DFT results

| compound | symmetry | case | method | result | lab value |
|---|---|---|---|---|---|
| FeSb2 | Pnnm | - | PBEsol | a-axis length 5.775 Å; lattice parameter b 6.428 Å; length of lattice vector c 3.118 Å; ρ 8.588 g/cm^3; mean nearest-neighbour distance 2.525 Å; shortest interatomic distance 2.525 Å | a = 5.833, b = 6.538, c = 3.197 Å (diffraction, on the paper's own axes), density = 8.27 g/cm³ (seinajokite, marcasite type) |
| SrP | P-62m | - | r²SCAN | a-axis length 8.077 Å; length of lattice vector c 6.051 Å | a = 8.04, c = 6.031 Å (diffraction) |
| Zn4La | Cmcm | - | r²SCAN | a-axis length 6.299 Å; lattice parameter b 10.22 Å; length of lattice vector c 6.006 Å; ρ 6.877 g/cm^3; mean nearest-neighbour distance 2.656 Å; shortest interatomic distance 2.487 Å | a = 6.34, b = 10.312, c = 6.122 Å (296 K, diffraction, on the paper's own axes) |
| Fe3CoPt2Ni2 | Pmmm | Al substituting for Fe (next to 4 Fe, 4 Ni and 4 Pt), 1 in 12 | PBEsol | a-axis length 3.632 Å; lattice parameter b 3.702 Å; length of lattice vector c 7.202 Å; mean dopant-site bond length (CN = 12) 2.611 Å; lattice volume change on a per-atom basis 0.462 % | - |